DFT results

* ZrTeHI [R3m]: rVV10 lowest optical phonon at the zone centre (negative if imaginary) 86.83 cm⁻¹
* Ta3Ru [Fm-3m]: DFT (PBEsol) density of states within about 0.4 eV of the Fermi level 0.629 states/eV per atom
* FeCu3Sb4Te4 [Pm]: SOGGA (remark: not the ground state) formation energy 0.11 eV/atom
* In3Al2P3Sb2 [Cm], (010) surface, 4.2 Å film: HSEsol (remark: doubtful: it includes the strain energy of another functional's geometry) surface energy 0.54 J/m2
* Sr3Cu2Ga7 [C2/m], nickel dopant on a copper site, 1 in 6: DFT (r2SCAN) density of states within about 0.4 eV of the Fermi level 0.383 states/eV per atom
* SrAu2SiSe4(100) slab [I222], 13.1 Å film: HISS ionization potential 6.32 eV
* MgZrPdCu [F-43m], neutral Zr vacancy, 32-atom cell: DFT (PBEsol) density of states within about 0.4 eV of the Fermi level 0.649 states/eV per atom
* HfZr2Se2Te4 [Cm], 2D slab, 1 layer: r²SCAN+D3(BJ) mean distance to the nearest neighbour 2.769 Å, height between the outermost atoms 3.627 Å, lattice constant a 3.927 Å, lattice constant b 20.38 Å
* Sc5Al3(100) slab [I4/mmm], 6.5 Å film: DFT (LDA) (remark: doubtful: it includes the strain energy of another functional's geometry) surface energy 1.46 J/m2
* InAl2P2As(100) slab [I-4m2], 6.0 Å film: HISS calculated smallest direct gap 1.541 eV
* TiW3(010) slab [Immm], 8.9 Å film: DFT (PBEsol) surface energy 3.15 J/m2
* Sr2CaPbSe4 [P2/m]: DFT (PBEsol) bulk modulus 49 GPa
* InAlBP3(11-20) slab [P3m1], 5.6 Å film: DFT (r2SCAN) ionization potential 5.07 eV
* V2AgO6(100) slab [P-1], 3.5 Å film: HISS electron affinity 5.78 eV
* chalcopyrite AgAlS2 [I-42d]: DD-PBE0 calculated widest gap near the Fermi level 3.235 eV, calculated gap between filled and empty levels 3.235 eV [lab value: band gap 3.13 eV (single crystal, room-temperature gap)]
* Mg4Bi2N(100) slab [I4/mmm], 4.3 Å film: PET-OMat-S (machine-learned potential) surface energy 0.51 J/m2
* Nb2Rh3Zn(110) slab [P4/mmm], 4.1 Å film: HISS calculated band gap 0.00 eV
* ordered Cd0.8Hg0.2Se0.2Te0.8 [I-4], indium dopant on a cadmium site, 25% In: HLE17 calculated widest gap near the Fermi level 0.444 eV, calculated gap between filled and empty levels 0.000 eV
* CaY2Ru(110) slab [P4/mmm], 4.8 Å film: r²SCAN+rVV10 surface energy 1.04 J/m2
* boron monoselenide [P-3m1], 2D slab, 3 layers: LDA+SOC ionization potential 5.35 eV
* TaNb11, film, in (001) orientation,, about 15 Å thick: hybrid DFT (HSE06) calculated band gap 0.00 eV
* InSiTe3 [P-31m], tungsten dopant on a tellurium site, 1 in 18: rev-vdW-DF2 (remark: doubtful: the moment doesn't fit the electron count, so bands are partly filled on this k-mesh) calculated gap between filled and empty levels 0.000 eV
* nickel metavanadate [Amm2]: HLE17 largest spin moment on one atom 1.605 μB
* La6ZnIn(100) slab [I4/mmm], 5.3 Å film: DFT (PBEsol) surface energy 0.80 J/m2